Benchmark for Cu3SbS3 (P21/c)

Formation energy: measured: -189.3 kJ/mol, or -0.2803 eV/atom (formation enthalpy, powder, 298 K, EMF with solid electrolyte); -219 kJ/mol, or -0.3243 eV/atom (formation enthalpy, powder, 298 K, EMF with a Cu+ solid electrolyte) | calculated: r2SCAN meta-GGA -0.265 eV/atom
Density: measured: 5.07 g/cm³ (skinnerite, monoclinic, single crystal) | calculated: r2SCAN meta-GGA 5.09 g/cm³